Computed values

Formula & Space group & System & Functional & Remark & Cell volume per atom [Å³/atom] & expt. \\
\hline
CoNiSi4 & R-3m & +0.75% uniaxial strain along [11-20] & GGA-PBE & - & 13.0 & - \\
ordered In₀.₅Ga₀.₅N & #8 & ε_biax = -2.25% in the (010) plane & GFN1-xTB (tight binding) & - & 14.5 & - \\
HfZr₂N₃ & #139 & - & PET-OMat-S (machine-learned potential) & - & 12.0 & - \\
Nb₂MoN₃ & #187 & [11̄00] axis strained uniaxially by -3% & r2SCAN meta-GGA & - & 10.3 & - \\
Pt3Au & Pm-3m & - & AM05 & - & 15.3 & - \\
Ti3VSi3Ge & Pm & +2% biaxial strain in the (010) plane & GGA-PBEsol & - & 14.4 & - \\
HfZrO4 & P-4m2 & - & GGA-PBE & - & 11.5 & - \\
ordered Si₀.₅Sn₀.₅ & #221 & under an applied pressure of 2 GPa & GFN1-xTB (tight binding) & - & 17.0 & - \\
MnFePtNi₅ & #123 & ε_biax = -2% in the (100) plane & GGA-PBEsol & - & 11.2 & - \\
barium monosulfide & #194 & - & GGA-PBE & - & 33.3 & BaS (Fm-3m): volume 32.58 Å³/atom (diffraction) \\
Pd2Cu & Cmcm & at 8 GPa & vdW-DF-C09 & - & 13.1 & - \\
beta1-NiZn & - & ε_biax = +2% in the (001) plane & GGA-PBEsol & - & 11.4 & unstrained NiZn (P4/mmm): volume 12.19 Å³/atom (diffraction) \\
SnCSi₂O₈ & #156 & under an applied pressure of 3 GPa & PET-OMat-S (machine-learned potential) & - & 17.4 & - \\
MgZrCl₃ & #63 & - & GGA-PBEsol & doubtful: a missing or small moment may come from starting with too little spin, or none & 19.8 & - \\
Hg₄Cr₂As₃I₃ & #6 & - & GGA-PBEsol & - & 30.1 & - \\
Ag₈Cu₇Al & #156 & [112̄0] axis strained uniaxially by +0.75% & GGA-PBE & - & 15.3 & - \\
ordered Ta₀.₂₅Nb₀.₇₅C & #221 & - & r2SCAN meta-GGA & - & 11.4 & - \\
matlockite-type bismuth(III) oxychloride & - & - & PET-OMat-S (machine-learned potential) & - & 20.1 & volume 18.59 Å³/atom (diffraction) \\
CrAuO₂ & #166 & under an applied pressure of 10 GPa & GGA-PBEsol & - & 11.2 & - \\
Sc₂GaAl₃N₆ & #12 & 43% unlike-species pairs, C2/m ordering & GGA-PBE & - & 9.8 & - \\
Pb₂HfNbO₆ & #123 & - & MACE-MPA-0 (machine-learned potential) & - & 14.1 & - \\
cubic perovskite lead(II) zirconate & - & - & GGA-PBEsol & - & 14.2 & PbZrO3 (Pbam): volume 14.27 Å³/atom (100 K, diffraction) \\
double perovskite Ba₂LuRuO₆ & - & - & GGA-PBEsol & not the ground state & 13.9 & volume 14.15 Å³/atom (diffraction) \\
Mg3NCl3 & Pm-3m & - & GGA-PBEsol & - & 16.5 & - \\
ordered W₀.₂₅Mo₀.₇₅C & #194 & ε_biax = -2.4% in the (0001) plane & r2SCAN meta-GGA & - & 10.1 & - \\
ordered HfGe₀.₅Si₀.₅O₄ & #82 & ε_biax = +0.8% in the (001) plane & GGA-PBEsol & - & 10.0 & - \\
RuCoPtSi6 & P3m1 & - & GGA-PBEsol & - & 14.3 & - \\
AISe & #166 & [11̄00] axis strained uniaxially by +0.8% & GGA-PBEsol & - & 21.7 & unstrained AgInSe2 (I-42d): volume 27.27 Å³/atom (diffraction) \\
B1 lithium chloride & - & - & GGA-PBEsol & - & 16.2 & volume 17.00 Å³/atom (diffraction) \\
θ-TaN & P-6m2 & +0.5% biaxial strain in the (0001) plane & GGA-PBEsol & - & 10.7 & unstrained TaN (P-6m2): volume 10.78 Å³/atom (diffraction) \\
ordered Ga₀.₅Sc₀.₂₅In₀.₂₅N & #160 & - & GGA-PBEsol & - & 10.7 & - \\
ordered Hf₀.₇₅Ti₀.₂₅N & #25 & [001] axis strained uniaxially by -1.5% & GGA-PBE & - & 11.1 & - \\